Calculated properties

| compound | symmetry | lab value | theory | remark | volume [Å³/atom] |
|---|---|---|---|---|---|
| AlBa2Ga2In5 | #115 | - | PET-OMAD-S (machine-learned potential) | - | 26 |
| VNi2Ga | Fm-3m | volume = 12.23 Å³/atom (diffraction) | GGA-PBEsol | - | 12 |
| AlIn4P2Sb3 | #8 | - | r²SCAN | - | 30 |
| PbSnTe2 | R3m | - | GGA-PBEsol | - | 33 |
| Al2MoTi3 | #164 | - | GGA-PBEsol | - | 16 |
| NbSi2Ta2Zr | #99 | - | r²SCAN | - | 17 |
| N5Nb2Zr3 | #12 | - | GGA-PBEsol | - | 11 |
| B2ErFe2 | #139 | volume = 11.60 Å³/atom (diffraction) | GGA-PBEsol | - | 12 |
| LaSe3Yb | #63 | volume = 26.41 Å³/atom (diffraction) | r²SCAN | doubtful: two programs disagree under PBEsol | 27 |
| Au4Ba3In2 | #12 | - | r²SCAN | - | 30 |
| CsIn2K3O8Sc2 | #12 | - | SevenNet-l3i5 (machine-learned potential) | - | 15 |
| L12 FePd3 | #221 | - | PET-OMat-S (machine-learned potential) | - | 15 |